LDA gives the (100) surface of Sc3RuC4 in Immm (8.2 Å film) a density of electronic states g(E) within roughly 0.2 eV on either side of the Fermi level of 0.601 states/eV per atom.
GGA-PBEsol gives InTaS2Se2 in P21/c a computed VBM–CBM gap of 0.00 eV.
PBE+SOC gives a zinc-blende CdO(110) slab (5.4 Å thick layer) (remark: doubtful: it includes the strain energy of another functional's geometry) an E_surf of 0.91 J m-2. In the lab, CdO (Fm-3m) shows a mean surface energy of 0.5 J/m² (rough surface enthalpy from heat of dissolution of powder, heat of solution calorimetry).
LDA predicts that ordered Sc0.8Al0.2N in C2/m has a computed energy gap between occupied and unoccupied states of 0.078 eV.
r2SCAN+D3(BJ) gives a two-dimensional (2D) nanosheet of Mg3ICl5 in P31m (layer count 1) an electron affinity of 1.66 eV.
GFN1-xTB (tight binding) predicts that CoPtNi6Si8 in Pm (remark: doubtful: it relaxed to a cell whose proportions differ from the given one's by over 8%) has a θD from elastic constants of 333.6 K.
GGA-PBEsol gives a BeZn2S2Se(010) slab in Imm2 (11.1 Å thick layer) an electron affinity of 3.23 eV.
LDA predicts that BaS2 in C2/c has an a of 8.983 Å, a length of lattice vector b of 4.637 Å, a c-axis lattice parameter of 8.899 Å, a crystal density of 4.085 g cm⁻³, an average nearest-neighbour interatomic distance of 2.434 Å and a mean S NN distance of 2.114 Å. As measured, it has a = 9.299, b = 4.736, c = 8.993 Å (diffraction, on the paper's own axes) and a density of 3.84 g/cm³ (YbS2 type, single crystal, X-ray density, X-ray diffraction).
rev-vdW-DF2 gives Va_Ru⁰ (next to 2 Ge, 6 Ru and 5 Si) in ordered RuGe0.25Si0.75 in R3 (simulation box of 32 atoms) a computed energy gap between occupied and unoccupied states of 0.000 eV.
GGA-PBE gives ordered Hf0.8Zr0.2C in R-3m a density of electronic states g(E) within roughly 0.4 eV on either side of the Fermi level of 0.147 states/eV per atom.
r²SCAN predicts that Cs_Ba in BaB6 in Pm-3m (sublattice concentration 1/4) (remark: doubtful) has a substitution energy of 4.29 eV.
MACE-MPA-0 (machine-learned potential) gives Sc3Ga5BAl3N12 in P31m an aggregate shear-wave velocity VS of 3.504 km s⁻¹ and a θD from elastic constants of 519.3 K.
GGA-PBE gives InGaSc2O6 in Cm (remark: doubtful: it includes the strain energy of another functional's geometry) a ΔHf of -2.53 eV atom⁻¹.
PET-OMat-S (machine-learned potential) predicts that La4Mn3FeSi4 in I-42m has an isotropic shear modulus μ (Hill approximation) of 31.69 GPa, a Young's modulus (Voigt–Reuss–Hill average) of 67.37 GPa, a highest Γ-point phonon frequency of the simulation cell of 364.6 1/cm and a mixing enthalpy with respect to P4/nmm LaFeSi and P4/nmm LaMnSi of 13.89 meV atom⁻¹.
WC predicts that the (010) surface of TaNbWC3 in Imm2 (6.7 Å film) has a work function of 3.69 eV.
GGA-PBEsol gives the (0001) surface of α-quartz SiO2 in P3121 (11.0 Å film) (remark: doubtful: it includes the strain energy of another functional's geometry) an E_surf of 2.29 J m-2. In the lab, SiO2 (quartz, P3121) shows a mean surface energy of 0.78 J/m² (powder).
GGA-PBEsol gives Sn2Pb2Se3S in I4/mmm a ΔHf of -0.49 eV atom⁻¹.
LDA gives an ordered Hf0.5Ti0.5Ge(010) slab in Amm2 (7.6 Å thick layer) a work function of 4.12 eV.
PET-OMAD-S (machine-learned potential) gives Va_P⁰ in SrCuP in P63/mmc (24-atom cell, μi = μi(pure element)) an energy of formation of 3.72 eV.
LDA gives a two-dimensional (2D) nanosheet of MnBiInTe4 in R3m (2L) a density of electronic states g(E) within roughly 0.2 eV on either side of the Fermi level of 0.348 states/eV per atom, a DOS spin polarization near EF of 24.94 % and a maximum local spin moment of 4.503 Bohr magnetons.
MACE-MPA-0 (machine-learned potential) predicts that LaLuTaAsO8 in Cm has an isotropic shear modulus μ (Hill approximation) of 74.59 GPa, a Young's modulus (Voigt–Reuss–Hill average) of 193.2 GPa, a highest Γ-point phonon frequency of the simulation cell of 805.7 1/cm, an isotropic Poisson ratio (VRH) of 0.295, a longitudinal wave velocity of the polycrystalline aggregate of 5.828 km s⁻¹ and an aggregate shear-wave velocity VS of 3.144 km s⁻¹.
HSE06@PBE predicts that Va_Pt⁰ in a sheet of PtS2 (+2% in-plane biaxial strain, 36-atom supercell) has a computed widest gap in the density of states around EF of 1.454 eV and a computed energy gap between occupied and unoccupied states of 1.454 eV.
LDA predicts that ZrAl in P4/mmm has a ρ0λ along c of 12.65 10⁻¹⁶ Ω m².
GGA-PBEsol gives CaNi2P2 in I4/mmm a mean atomic volume of 13.8 Å3/atom.